Computed values

monoclinic SrZrP2O8 (C2/m)
functional: DD-r²SCANH+SOC
calculated bandgap: 8.01 eV

MnFeAl2 (P4/mmm)
functional: LDA (VWN)
net magnetic moment μ: 0.58 μB per atom
measured: MnFeAl2 (alloy, Pm-3m): saturation moment per atom = 0.44 μB (2 K, SQUID)